Calculated properties

[GLLB-SC] InPS4 in I-4, no. 82, at the r2SCAN geometry: theoretical least direct gap = 4.21 eV [lab value: band gap 3.44 eV]
[an optimally tuned hybrid with spin-orbit coupling] CdGeLi2S4 in Pmn2_1, no. 31, at the r2SCAN geometry: theoretical least direct gap = 4.28 eV [lab value: band gap 3.1 eV]
[rVV10] sulvanite Cu3NbSe4 in P-43m: theoretical least direct gap = 1.68 eV [lab value: smallest direct gap 2.45 eV (powder, optical absorption)]
[DD-RSH-CAM with spin-orbit coupling] Cu2O5S2Sc2Sr3 in I4/mmm, no. 139, at the r2SCAN geometry: theoretical least direct gap = 4.05 eV [lab value: optical gap 3.1 eV (polycrystal, direct, bulk sample)]
[r2SCAN+rVV10, corrected for spin-orbit coupling] eulytine (bismuth orthosilicate): theoretical least direct gap = 3.99 eV [lab value: optical gap 4.35 eV (single crystal, transmission cut-off wavelength)]
[optB86b-vdW] scheelite strontium tungstate: theoretical least direct gap = 4.40 eV
[G0W0@r2SCAN, plus r2SCAN's shift by spin-orbit coupling] AsK3Nb2Se11 in Cc, no. 9, geometry optimized at the r²SCAN+rVV10 level: theoretical least direct gap = 2.28 eV
[PBE0] NH6AsO4 in I-42d: theoretical least direct gap = 7.19 eV
[r2SCAN0] BaMn2As2 (barium manganese arsenide) in I4/mmm, no. 139, at the r2SCAN geometry: theoretical least direct gap = 2.21 eV
[G0W0@r2SCAN] ZnB12O14(OH)10 in P21/c, on the r2SCAN+rVV10 structure: theoretical least direct gap = 9.52 eV
[G0W0@r2SCAN, plus r2SCAN's shift by spin-orbit coupling] corundum-type Mg4O9Ta2, at the r2SCAN geometry: theoretical least direct gap = 6.88 eV
[DD-r2SCANH with spin-orbit coupling] InNaTe2 in I4/mcm, no. 140, geometry optimized at the r²SCAN+rVV10 level: theoretical least direct gap = 1.73 eV
[PBE] monoclinic germanium phosphide in C2/m, no. 12 (remark: it relaxed far from the starting structure): theoretical least direct gap = 1.32 eV [lab value: band gap 0.9 eV]
[vdW-DF2] Cs2CO3 (cesium carbonate) in P2_1/c, no. 14: theoretical least direct gap = 3.01 eV
[r2SCAN+D3] FeGe3K2Se8 in P2_1, no. 4 (remark: D3 may have made this false): theoretical least direct gap = 0.83 eV [lab value: band gap 1.95 eV (monoclinic)]
[B3LYP] Rb2Zn3(SeO3)4 in P21/c: theoretical least direct gap = 6.00 eV